Computed values

HSE06 predicts that Cd3S2Se (P31m) has a theoretical direct band gap of 1.927 eV.
GW (G₀W₀@r2SCAN) predicts that H (Pa-3) (at 2 GPa) has a theoretical direct band gap of 15.13 eV. When H2 (P63/mmc) at ambient pressure is measured, the band gap is 14.5 eV (vacuum-ultraviolet absorption).
r2SCANh gives Cs2PdS2 (Immm) a theoretical direct band gap of 2.393 eV.
HSE06 gives CsIrS2 (R3m) a theoretical direct band gap of 2.469 eV.
HSE06 predicts that RbO2Cl (Cmcm) has a theoretical direct band gap of 4.718 eV.
evGW@r2SCAN predicts that BiSBr (P21/m) (+1.6% equibiaxial strain in (100)) has a theoretical direct band gap of 3.094 eV. Measurements on BiSBr (Pnma) find a smallest direct gap of 2.25 eV (nanostructure, optical absorption).
HSE06 predicts that CsScCdBr6 (P312) has a theoretical direct band gap of 4.233 eV.
HSE06 gives InSnF5 (Immm) (+0.75% equibiaxial strain in (001)) a theoretical direct band gap of 3.979 eV.
r2SCAN+rVV10 predicts that HfPtSe3Te (P3m1) has a theoretical direct band gap of 0.949 eV.
HSE06 predicts that RbMgSbI6 (P312) has a theoretical direct band gap of 3.192 eV.
PBEsol predicts that BiO2 (C2/c) (-2.4% [100] uniaxial strain, lateral dimensions fixed) has a theoretical direct band gap of 1.364 eV. As measured, unstrained BiO2 (monoclinic, C2/c) has an optical gap of 2.0 eV (powder, UV-Vis diffuse reflectance).
evGW0@r2SCAN predicts that ScCu3Al2O6 (P-3m1) has a theoretical direct band gap of 3.427 eV.
HSE06@PBE gives alpha-cristobalite SiO2 (P43212) a theoretical direct band gap of 7.407 eV. Experiment gives SiO2 (P42/mnm) an optical gap of 8.75 eV (single crystal, 290 K, optical absorption threshold).
SCAN0 gives Zn2GeSiSbP3 (P1) (fixed Zn2SnSiSbP3 cell) a theoretical direct band gap of 2.250 eV.
DSH gives LaAlIn2O6 (R-3) a theoretical direct band gap of 5.583 eV.
HSE06 gives Sb2Te5 (Fdd2) (fixed As2Te5 cell) (remark: doubtful: it relaxed to a cell whose proportions differ from the given one's by over 8%) a theoretical direct band gap of 1.877 eV.